Within LDA, antifluorite dimagnesium silicide is found to have an atomic volume of 20.4 Å³ per atom. Experimentally, it has a volume of 21.22 Å³/atom (diffraction).